Computed values

We ran PET-OMat-S (machine-learned potential) on Ir₆ZrGe₃Si₃ (P6̄m2) (remark: without LO-TO splitting) and found that its highest Γ-point phonon frequency is 411 cm^-1.

We ran DFT (LDA) on D03 GaMn₃ (Fm3̄m) (in the unit cell of Ru₃Ga) and found that its magnetic moment per atom is 1.5 μ_B/atom. As measured, GaMn3 (cubic D0_3, Fm-3m) has a saturation moment per atom of 0.133 μB (film, 300 K, on V-buffered MgO, possible atomic disorder).

We ran DFT-PBEsol on AlIn₃As₄ (R3m) (-2.4% equibiaxial strain in (0001), other strain components zero) and found that its calculated bandgap energy is 0.2 eV.

We ran DFT-PBE on YNiGe3 (Cmmm) and found that its highest spin magnetic moment among all atomic sites is 0.000 μB.

When V₂CuAuSe₄ (P6̄m2) (pressurized to 10 GPa) is calculated with DFT-PBEsol, the N(E) within ~0.2 eV of EF is 0.406 states/eV per atom.

We ran DFT-PBEsol on Mg2ScTa (Pmm2) (+2% biaxial strain in the (001) plane, other dimensions held) and found that its N(E) within ~0.2 eV of EF is 0.972 states/eV per atom, its total energy per atom referenced to zero strain is 7.412 meV/atom and its half-trace of the in-plane stress tensor (compression negative) is 2.988 GPa.

We ran DFT-PBE on Gd₃LaO₆ (Pm) and found that its formation energy per atom is -3.4 eV per atom.

When Mo4SeS7 (Cm) (+2.25% biaxial strain in the (001) plane) is calculated with DFT-r2SCAN, the directionally averaged hole effective mass (harmonic mean) is 0.748 m_e.

We ran DFT-PBEsol on ZnCd₃S₂Se₂ (P3m1) and found that its directionally averaged hole effective mass (harmonic mean) is 0.228 m_e.

When Sr2FeTaO6 (P4/mmm) (-1.6% uniaxial strain along [100]) is calculated with DFT-PBEsol, the magnetic moment per atom is 0.3 μ_B/atom.

When SnSi₃ (R3m) (in the unit cell of GeSi₃) is calculated with DFT-PBE, the N(E) within ~0.2 eV of EF is 0.105 states/eV per atom.

When hexagonal InN is calculated with AM05, the formation energy per atom is -0.1 eV per atom. Measurements on it find a formation enthalpy of -4.2 kcal/mol (298 K).

We ran DFT-PBEsol on GaInN₂ (P3m1) (uniaxial strain ∥ [11̄00]: -4.5%, transverse dimensions constant) and found that its calculated lowest direct bandgap is 0.159 eV. In experiments on In0.5Ga0.5N (alloy, wurtzite, P63mc), the band gap is 1.75 eV (film, 295 K, optical absorption).

When Nb₅VN₆ (P6̄m2) (-1% (112̄0) biaxial strain) is calculated with DFT-PBE, the length of lattice vector a is 2.940 Å, the unit-cell edge length c is 16.31 Å, the ρ is 8.089 g/cm³, the average distance from each atom to its closest neighbor is 2.164 Å, the shortest center-to-vertex distance in the V coordination polyhedron is 2.103 Å and the maximum first-shell bond length around vanadium is 2.123 Å.

We ran PW91 on SnPbSTe (P4/mmm) (pressurized to 3 GPa) and found that its atomic volume is 29 Å³ per atom.

When Ir₄ScLiO₈ (F4̄3m) is calculated with DFT (LDA) (remark: doubtful: it includes the strain energy of another functional's geometry), the formation energy per atom is -1.4 eV per atom.

When SnCd₃HgPd₃ (Pm) (-1% (100) biaxial strain) is calculated with DFT-PBE (remark: doubtful), the total energy per atom referenced to zero strain is 2.229 meV/atom.

When PdIrGeSi (Pm) (+2.4% (100) biaxial strain) is calculated with DFT (LDA), the maximum first-shell bond length around palladium is 3.064 Å and the strain along the (100) plane normal is -1.566 %.

We ran MACE-MPA-0 (machine-learned potential) on HgAs₂O₆ (P3̄1m) and found that its arithmetic mean of the Voigt and Reuss shear moduli is 39.14 GPa, its Young's modulus (Voigt–Reuss–Hill average) is 106.8 GPa, its elastic constant C11 is 272.4 GPa, its elastic constant C12 is 140.3 GPa, its elastic constant C13 is 69.68 GPa and its elastic constant C33 is 152.6 GPa.

We ran HSE03 on FeAgO₂ (Cmcm) (uniaxial [100] strain of +3%) and found that its calculated bandgap energy is 2.1 eV. In the lab, unstrained FeAgO2 (3-layer polytype, R-3m) shows an optical gap of 1.82 eV (powder, diffuse reflectance).

When rock-salt SnSb (Fm3̄m) is calculated with DFT-PBEsol, the bulk modulus is 60 GPa.

When Co₆GeSi₅ (Pmm2) (uniaxial strain ∥ [001]: -2.25%, transverse dimensions constant) is calculated with DFT-PBEsol, the average distance from each atom to its closest neighbor is 2.310 Å, the shortest center-to-vertex distance in the Ge coordination polyhedron is 2.349 Å and the maximum first-shell bond length around germanium is 2.735 Å.

When Zn3CdTe4 (P-43m) is calculated with DFT (LDA), the bulk modulus is 53 GPa.

We ran PBE+D3(BJ) on MoWS₂Se₂ (P3̄m1) (uniaxial strain ∥ [11̄00]: +1%, transverse dimensions constant) (remark: doubtful: the gap is so narrow that the bands may be inverted) and found that its directionally averaged hole effective mass (harmonic mean) is 0.991 m_e.